Computed values

hexagonal MgIn$_2$SnO$_6$ (P$\bar{6}$m2, hexagonal) by MACE-MPA-0 (machine-learned potential) → shear modulus (Hill average) 29.52 GPa, Young's modulus (Hill average) 82.69 GPa, elastic constant C11 195.2 GPa, elastic constant C12 171.9 GPa, elastic constant C13 95.15 GPa, elastic constant C33 166.5 GPa
orthorhombic zirconium germanate (ZrGeO$_4$) (Cmmm, orthorhombic) by PBEsol → shear modulus (Hill average) 107.0 GPa, Young's modulus (Hill average) 275.9 GPa, Poisson's ratio (Hill average) 0.289, longitudinal speed of sound in a polycrystal 7.978 km/s, transverse speed of sound in a polycrystal 4.348 km/s
rhombohedral YSc$_2$In$_2$N$_5$ (R3m, rhombohedral), 12% unlike-species pairs, R3m ordering by PET-OMat-S (machine-learned potential) → shear modulus (Hill average) 99.44 GPa, Young's modulus (Hill average) 249.5 GPa, highest zone-centre vibration of the computed cell 599.2 cm⁻¹, energy relative to the R-3m order with 0% unlike pairs 2.936 meV/atom, Poisson's ratio (Hill average) 0.254, longitudinal speed of sound in a polycrystal 6.960 km/s
trigonal TiSiC$_2$ (P3m1, trigonal) by MACE-MPA-0 (machine-learned potential) → shear modulus (Hill average) 70.69 GPa, Young's modulus (Hill average) 185.4 GPa, elastic constant C11 293.3 GPa, elastic constant C12 131.3 GPa, elastic constant C13 90.20 GPa, elastic constant C33 273.6 GPa
rhombohedral Ge$_2$BiSbTe$_5$ (R3m, rhombohedral) by optB88-vdW → shear modulus (Hill average) 13.88 GPa, Young's modulus (Hill average) 36.04 GPa, elastic constant C11 63.47 GPa, elastic constant C12 23.21 GPa, elastic constant C13 17.66 GPa, elastic constant C33 36.38 GPa
Hg4S2SeTe (P3m1) by Stillinger-Weber (force field) → shear modulus (Hill average) 17.91 GPa, Young's modulus (Hill average) 48.42 GPa, elastic constant C11 76.42 GPa, elastic constant C12 43.12 GPa, elastic constant C13 41.09 GPa, elastic constant C33 87.98 GPa
cubic aluminum antimonide (AlSb) (F$\bar{4}$3m, cubic) by MACE-MPA-0 (machine-learned potential) → shear modulus (Hill average) 25.01 GPa, Young's modulus (Hill average) 64.94 GPa, elastic constant C11 76.27 GPa, elastic constant C12 42.36 GPa, elastic constant C44 32.45 GPa, Poisson's ratio (Hill average) 0.298 [experimental value: shear modulus = 33 GPa (polycrystal, 298 K), Young's modulus = 79.4 GPa (zincblende, isotropic polycrystal average), C11 = 87.69 GPa (single crystal, 298 K), C12 = 44.27 GPa (single crystal, 300 K), C44 = 41.55 GPa (sphalerite, 300 K, ultrasonic wave propagation), Poisson's ratio = 0.268 (isotropic average of measured elastic constants)]
hexagonal indium monotelluride (InTe) (P6$_3$/mmc, hexagonal) by PET-OMat-S (machine-learned potential) → shear modulus (Hill average) 16.90 GPa, Young's modulus (Hill average) 44.52 GPa, energy relative to the rocksalt structure 29.35 meV/atom, Poisson's ratio (Hill average) 0.317, longitudinal speed of sound in a polycrystal 3.144 km/s, transverse speed of sound in a polycrystal 1.627 km/s
orthorhombic Ir$_2$NiAgAl$_8$ (C222, orthorhombic) by MACE-MPA-0 (machine-learned potential) → shear modulus (Hill average) 44.09 GPa, Young's modulus (Hill average) 119.2 GPa, Poisson's ratio (Hill average) 0.352, longitudinal speed of sound in a polycrystal 5.354 km/s, transverse speed of sound in a polycrystal 2.557 km/s, elastic Debye temperature 341.7 K
rhombohedral ordered AlP$_{0.5}$As$_{0.5}$ (R3m, rhombohedral) by MACE-MPA-0 (machine-learned potential) → shear modulus (Hill average) 39.02 GPa, Young's modulus (Hill average) 102.4 GPa, energy relative to the Cc structure 7.77 meV/atom
cubic ordered Sc$_{0.25}$In$_{0.75}$N (Pm$\bar{3}$m, cubic) by PBE → shear modulus (Hill average) 99.17 GPa, Young's modulus (Hill average) 248.4 GPa, elastic constant C11 263.8 GPa, elastic constant C12 119.0 GPa, elastic constant C44 122.5 GPa, Poisson's ratio (Hill average) 0.253
monoclinic CsRbGe$_2$I$_6$ (Pm, monoclinic) by PET-MAD-S 1.6 (machine-learned potential) → shear modulus (Hill average) 3.13 GPa, Young's modulus (Hill average) 8.27 GPa, Poisson's ratio (Hill average) 0.323, longitudinal speed of sound in a polycrystal 1.687 km/s, transverse speed of sound in a polycrystal 0.863 km/s, elastic Debye temperature 81.22 K